Crystal & Space group & Case & Functional & V/N [A^3/atom] & experimental value \\
\hline
Zr$_{5}$Ge$_{3}$ & P6$_{3}$/mcm & at 6 GPa & MACE-MPA-0 (machine-learned potential) & 18.9 & - \\
ordered Mg$_{5}$N$_{2}$Se$_{0.5}$S$_{1.5}$ & P1 & - & r²SCAN & 15.1 & - \\
Mo$_{2}$Ti$_{4}$W$_{2}$Ta & C2/m & - & GGA-PBEsol & 15.9 & - \\
α-quartz GeO2 & P3121 & -2% uniaxial strain along [0001] & GGA-PBEsol & 13.5 & unstrained GeO2 (P3221): volume 13.53 Å³/atom (diffraction) \\
CuCa$_{2}$SrSi$_{2}$O$_{8}$ & P$\bar{3}$m1 & - & r²SCAN & 12.0 & - \\
Pd$_{7}$NiZr$_{4}$Mg$_{4}$ & Cm & - & HSE & 17.5 & - \\
WN & Pnma & - & r²SCAN & 10.2 & WN (P-6m2): volume 10.23 Å³/atom (diffraction) \\
ordered Rb$_{0.5}$Na$_{2.5}$As & Immm & (010) biaxial strain, ε = -0.5% & GGA-PBEsol & 31.0 & - \\
C$_{2}$H$_{6}$N$_{10}$O$_{2}$ & P$\bar{1}$ & at 2 GPa & r2SCAN+D3(BJ) & 8.0 & C2H6N10O2 (P-1) at ambient pressure: volume 8.73 Å³/atom (153 K, diffraction) \\
L12 Pd$_{3}$Ti & Pm$\bar{3}$m & -3.6% strain applied along the [111] axis & MACE-MPA-0 (machine-learned potential) & 14.9 & unstrained Pd3Ti (Pm-3m): volume 13.94 Å³/atom (diffraction) \\
AlAgY & Pnma & - & HSE12s & 21.7 & - \\
LaTlSeTe & P-6m2 & -1.6% biaxial strain in the (0001) plane & r²SCAN & 34.6 & - \\